{"formula": "CsKIn2F6", "sg": "Cm", "xc": "HSE", "calculated electronic band gap [eV]": 3.98}
{"formula": "BaSr3Be4F16", "sg": "Pm", "xc": "HSE", "calculated electronic band gap [eV]": 9.85}
{"formula": "ScInTe2", "sg": "I4/mcm", "xc": "r²SCAN+rVV10", "ΔE_f [eV atom⁻¹]": -0.80}
{"formula": "Li21Pd16H21", "sg": "I4/mmm", "xc": "r²SCAN", "total magnetic moment per atom [Bohr magnetons per atom]": 0.00}
{"formula": "NdTbGaAlO6", "sg": "P2_1", "xc": "HSE", "remark": "4f moments left out", "total magnetic moment per atom [Bohr magnetons per atom]": 0.00}
{"formula": "AcAl2", "sg": "Fd-3m", "case": "(111) slab", "xc": "r²SCAN", "vacuum work function [eV]": 2.56}
{"formula": "SrPoO3", "sg": "P2_12_12_1", "xc": "r²SCAN", "calculated electronic band gap [eV]": 2.84}
{"formula": "Ba2MgTe3", "sg": "Pnma", "case": "(001) slab", "xc": "HSE06, as a correction to r²SCAN+rVV10", "remark": "from the mean of two faces 0.8 eV apart", "ionization energy of the lowest-energy surface (HSE06) [eV]": 5.04, "electron affinity χ calculated with HSE06 [eV]": 2.79}
{"formula": "MgCdZnF6", "sg": "P42nm", "xc": "HSEsol", "calculated electronic band gap [eV]": 6.22}
{"formula": "CuIrTe2", "sg": "Pnnm", "xc": "r²SCAN+rVV10", "crystal density [g/cm³]": 10.54, "ΔE vs. competing phases [meV atom⁻¹]": 215, "atomization energy per atom [eV atom⁻¹]": 4.22, "D(E_F) [per eV per atom]": 0.35}
{"formula": "GeNb3S6", "sg": "P6_3/mcm", "xc": "r²SCAN", "average volume per atom [Å3/atom]": 19.8, "observed": "volume = 19.47 Å³/atom (diffraction)"}
{"formula": "Ti2CdN", "sg": "C2/m", "xc": "r²SCAN", "crystal density [g/cm³]": 6.49, "atomization energy per atom [eV atom⁻¹]": 4.91, "D(E_F) [per eV per atom]": 0.372}